DFT results

[DFT-PBEsol] Nb₃W₅ (No. 25): density of electronic states g(E) within roughly 0.2 eV on either side of the Fermi level = 0.793 states/eV per atom, G_VRH = 79.76 GPa, polycrystalline Young's modulus (Hill) = 217.3 GPa, ν (Hill average) = 0.362, speed of sound (longitudinal, polycrystalline) = 4.957 km/s, shear sound speed (polycrystalline) = 2.305 km/s
[LAK] ScTa2Ru3 (P4/mmm), on the lattice of LaTa2Ru3: theoretical VBM–CBM gap = 0.00 eV
[HSE06+D3] 3R-molybdenum diselenide, +1.5% uniaxial strain along [1-100], other dimensions held: theoretical VBM–CBM gap = 1.44 eV [expt.: MoSe2 (R3m): optical gap 1.54 eV (nanostructure, 1 layer, photoluminescence)]
[r2SCAN+SOC] HfZrCGe (No. 187): atomic volume = 16.2 A^3/atom
[DFT-PBEsol] Ca₂Fe₂OS₂F₂ (No. 139): density of electronic states g(E) within roughly 0.2 eV on either side of the Fermi level = 0.494 states/eV per atom, spin polarization near the Fermi level = -33.07 %, maximum atom-resolved spin moment = 2.574 μB
[DFT-r2SCAN] MnCr₂SnO₆ (No. 146): lowest Γ-point phonon frequency excluding acoustic modes (imaginary reported as negative) = 164.4 cm^-1
[WC] CaCuF₆ (No. 148), +1.6% biaxial strain in the (0001) plane: spin polarization near the Fermi level = 99.93 %, maximum atom-resolved spin moment = 0.465 μB
[DFT-r2SCAN] AlBN₂ (No. 31), -1% biaxial strain in the (001) plane: E_strain = 3.388 meV per atom, half-trace of the in-plane stress tensor (compression negative) = -6.463 GPa